Simulation summary

Tl2FeGeTe4 in I-42m was studied in DFT (PBEsol), where its magnetic moment equals 0.50 μB per atom.
Within DFT (PBE), the (10-10) facet of NiAs-type CrTe (7.0 Å film) is found to have a magnetic moment of 1.95 μB per atom.
Within r2SCAN meta-GGA, the (110) facet of Fe3MnPtNi in P4mm, no. 99 (7.2 Å film) is found to have a magnetic moment of 2.27 μB per atom.
Fe3C in R-3c, no. 167 was studied in DFT (PBEsol), where its magnetic moment equals 1.29 μB per atom. As measured, Fe3C (cementite, Pnma) has a saturation moment per atom of 1.2 μB (291 K, average per Fe atom at 18 C).
Within vdW-DF, CoNiB in Fmmm, no. 69 is found to have a magnetic moment of 0.19 μB per atom.
Fe4Co in I4/m, no. 87 was studied in DFT-LDA, where its magnetic moment equals 2.36 μB per atom.
Within DFT (PBEsol), the (10-10) facet of CrFeTe2 in P-3m1, no. 164 (3.5 Å film) is found to have a magnetic moment of 1.44 μB per atom.
Within DFT-LDA, RuAg2 in Fm-3m, no. 225 is found to have a magnetic moment of 0.61 μB per atom.
La2NiO4 in Fmmm, no. 69 was studied in PBE+U (remark: doubtful: the cell isn't fully relaxed), where its magnetic moment equals 0.13 μB per atom.
Within DFT (PBEsol), L12 MnZn3 in Pm-3m (remark: not the ground state) is found to have a magnetic moment of 0.64 μB per atom.
FePt2Ni in Pmm2, no. 25 was studied in DFT (PBEsol), where its magnetic moment equals 1.07 μB per atom.
The (11-20) facet of CoAl3 in R-3m, no. 166 (5.6 Å film) was studied in r2SCAN meta-GGA, where its magnetic moment equals 0.33 μB per atom.
A two-dimensional crystal of CdCl2-type CoCl2 (5 layers) was studied in rVV10, where its magnetic moment equals 1.00 μB per atom.
Within DFT (PBE), a (001)-oriented film of Ni (about 9 Å thick, with Pd for the outermost Ni) is found to have a magnetic moment of 0.48 μB per atom.
Within WC, a (100)-oriented film of NiCu (about 8 Å thick ({111} on the underlying cubic axes), with Fe for the outermost Cu) (remark: doubtful) is found to have a magnetic moment of 0.98 μB per atom.
The (11-20) facet of MnZn4Se5 in R3m, no. 160 (4.1 Å film) was studied in AM05, where its magnetic moment equals 0.50 μB per atom.
Within DFT (PBEsol), the (010) facet of IrCo2Al in Immm, no. 71 (4.1 Å film) is found to have a magnetic moment of 0.80 μB per atom.
The (110) facet of V2MnCo in P4/mmm, no. 123 (6.1 Å film) was studied in vdW-DF-cx, where its magnetic moment equals 0.04 μB per atom.
Within DFT (PBE), a (100) film of VO2 (about 9 Å thick, with S for the outermost O) is found to have a magnetic moment of 0.33 μB per atom.
Within DFT (PBEsol), the (110) surface of MnZn in Pm-3m (6.2 Å film) is found to have a magnetic moment of 1.65 μB per atom.
Sr2RuFeO6 in Fm-3m, no. 225 was studied in AM05 (remark: not the ground state), where its magnetic moment equals 0.64 μB per atom.
The (110) surface of bcc Fe in Im-3m (13.8 Å film) was studied in DFT-LDA, where its magnetic moment equals 2.23 μB per atom.
PtCoCu4Ni2 in P4/mmm, no. 123 was studied in DFT (PBE), where its magnetic moment equals 0.32 μB per atom.
The (11-20) facet of MnTiSb2 in P-3m1, no. 164 (4.0 Å film) was studied in DFT (PBE), where its magnetic moment equals 1.11 μB per atom.
Within PW91, the (110) surface of B2 FeRh in Pm-3m (4.2 Å film) is found to have a magnetic moment of 2.14 μB per atom.
Within LDA+U, a sheet of NiClBr in R3m (1 layer) is found to have a magnetic moment of 0.67 μB per atom.
CoAuIn2 in Cmmm, no. 65 was studied in DFT (PBE) (remark: doubtful), where its magnetic moment equals 0.24 μB per atom.
The (010) facet of TiVO4 in Cmmm, no. 65 (6.6 Å film) was studied in vdW-DF2, where its magnetic moment equals 0.17 μB per atom.
Within r2SCAN meta-GGA, CuAu-type NiPt is found to have a magnetic moment of 0.61 μB per atom. Measurements on Ni0.5Pt0.5 (alloy, Fm-3m) find a saturation moment per atom of 0.22 μB (average moment per atom).
The (110) facet of B2 HfCo (13.2 Å film) was studied in rev-vdW-DF2 (remark: not the ground state), where its magnetic moment equals 0.12 μB per atom.
Within DFT (PBEsol), L10 FePt in P4/mmm, no. 123 is found to have a magnetic moment of 1.59 μB per atom. Experimentally, FePt (P4/mmm) has a net moment of 1.7 μB/atom.
A sheet of MnPtSeS3 was studied in WC, where its magnetic moment equals 0.50 μB per atom.